Calculated properties

ordered Mg0.5Zn0.5O (space group P3m1), under an applied pressure of 15 GPa by DFT-r2SCAN → lowest optical phonon at the zone centre (negative if imaginary) 139.1 cm⁻¹, mean electronic relative permittivity 3.382, long-wavelength refractive index (mean over directions) 1.839
TaW3S2Se6 (space group Pm), -1.5% uniaxial strain parallel to [001] by PBE+D3(BJ) → calculated band gap 0.00 eV
As4P3Cl3 (space group Pc), +1.5% biaxial strain in the (001) plane by PBE+D3(BJ) → longest distance from Cl to its first shell of neighbours 2.330 Å
Sr2MgReS6 (space group Fm-3m), input structure in space group I4/mmm by DFT-r2SCAN → volume 22.1 Å³/atom
wurtzite AlSb (space group P63mc) by PET-OMAD-S (machine-learned potential) → shear modulus (Hill average) 26.80 GPa, Young's modulus (Hill average) 68.67 GPa, energy relative to the I-4m2 structure -159.8 meV/atom; vs experimental value: AlSb (F-43m): shear modulus 33 GPa (polycrystal, 298 K); AlSb (zincblende, F-43m): Young's modulus 79.4 GPa (isotropic polycrystal average)
wurtzite cadmium(II) selenide (space group P63mc), +1.5% uniaxial strain parallel to [0001] by bond-order (force field) → volume 27.8 Å³/atom; vs experimental value: unstrained CdSe (P63mc): volume 28.05 Å³/atom (diffraction)
LaLuSi2O7 (space group C2) by DFT-PBEsol (remark: doubtful) → hole mass (harmonic mean over directions) 1.951 m_e
ordered Sn0.5Ge0.5Sb2Te4 (space group Cm), +2.4% biaxial strain parallel to (001), zero out-of-plane strain by PET-OMat-S+D3(BJ) (machine-learned potential) → energy relative to the unstrained cell 10.87 meV/atom, mean in-plane stress, positive in tension 2.090 GPa
Mn3SnN (space group R-3m), +1% biaxial strain in the (0001) plane by LAK → density of states within about 0.4 eV of the Fermi level 0.376 states/eV per atom, largest spin moment on one atom 3.464 μB; vs experimental value: unstrained Mn3SnN (Pm-3m): ordered moment 2.5 μB (powder, for Mn, 250 K, neutron diffraction)
Ba2HfPbO6 (space group P4/mmm), +1.5% uniaxial strain parallel to [100] by DFT-PBE → volume 15.7 Å³/atom
Pt3In2 (space group P63/mmc), -2.25% uniaxial strain parallel to [0001] by rev-vdW-DF2 → density of states within about 0.4 eV of the Fermi level 0.199 states/eV per atom
wurtzite zinc telluride, wurtzite starting geometry by SevenNet-l3i5 (machine-learned potential) → volume 29.7 Å³/atom; vs experimental value: volume 27.59 Å³/atom (diffraction)
ordered Hf0.6Zr0.4N (space group R-3m), -3% uniaxial strain parallel to [010] by PET-OMat-S (machine-learned potential) → volume 11.7 Å³/atom
NaLaHf2O6 (space group P4/mmm), at 12 GPa by revPBE+U → volume 13.3 Å³/atom
TaVSe5 (space group I4mm) by DFT-PBE → energy of formation -0.23 eV/atom
NaNiAsO4 (space group R-3) by PBE+U → lattice constant a 5.028 Å, lattice constant c 26.67 Å; vs experimental value: a = 4.955, c = 26.47 Å
ordered Al0.625In0.125Ga0.25Sb0.25As0.75 (space group Pm) by PET-MAD-S 1.6 (machine-learned potential) → lowest optical phonon at the zone centre (negative if imaginary) 40.70 cm⁻¹
face-centered cubic titanium by DFT-PBE → volume 17.4 Å³/atom; vs experimental value: Ti (P63/mmc): volume 17.66 Å³/atom (diffraction)
Ti2Mo3Ni (space group P3m1), at 10 GPa by LAK → density of states within about 0.2 eV of the Fermi level 1.083 states/eV per atom
Sc2O2Se (space group I4/mmm) by SevenNet-0 (machine-learned potential) → elastic constant C44 1.37 GPa
K4SnS4 (space group P-43m), -0.75% biaxial strain in the (001) plane by PBE0@PBE → calculated band gap 3.56 eV
hexagonal GST-124 by DFT (LDA) → energy of formation -0.12 eV/atom; vs experimental value: formation enthalpy -79.14 kJ/mol (layered tetradymite-like, 298 K, silver-saturated, extrapolated from 455-505 K, EMF of galvanic cells)
CoRuAl2 (space group Fm-3m) by DFT-PBE → mean Fermi velocity 4.727 10⁵ m/s, shear modulus (Hill average) 111.9 GPa, Young's modulus (Hill average) 280.8 GPa, elastic constant C11 321.6 GPa, elastic constant C12 125.3 GPa, elastic constant C44 122.1 GPa
ZrPdSi2 (space group Pmc21), on the lattice of TiPdSi2 by DFT-PBEsol → mean distance to the nearest neighbour 2.426 Å, mean distance from the Zr site to its 7 nearest neighbours 2.606 Å
InVTe4 (space group P2/m) by PBE+D3(BJ) → net moment 0.15 μB/atom
ordered W0.5Mo0.5Te2 (space group Pm), -3% isotropic strain within the (001) plane by PBE+D3(BJ) → density of states within about 0.4 eV of the Fermi level 0.307 states/eV per atom, energy relative to the unstrained cell 19.63 meV/atom, mean in-plane stress, positive in tension -4.565 GPa
Pt (space group Fm-3m) by DFT-PBE → elastic constant C44 71.85 GPa; vs experimental value: C44 76.5 GPa (single crystal, 300 K)
bismuthinite (Bi2S3) (space group Pnma), -2.4% biaxial strain in the (001) plane by PBE+D3(BJ) → calculated smallest direct gap 1.259 eV; vs experimental value: Bi2S3 (Pnma): smallest direct gap 1.7 eV (electrodeposited film)
Sr2ZrSnO6 (space group P4/m) by DFT-PBE (remark: doubtful: it includes the strain energy of another functional's geometry) → energy of formation -2.67 eV/atom
PdNiSi2 (space group P21), -0.75% uniaxial strain along [001] by DFT-PBEsol → volume 12.6 Å³/atom
ordered Sn0.5Ge1.5Pb (space group I-4m2) by PET-OMat-S (machine-learned potential) → elastic constant C44 29.06 GPa
PtAu (space group P4/mmm), -1% isotropic strain within the (110) plane by PET-OMAD-S (machine-learned potential) (remark: without LO-TO splitting) → top optical phonon 179 cm-1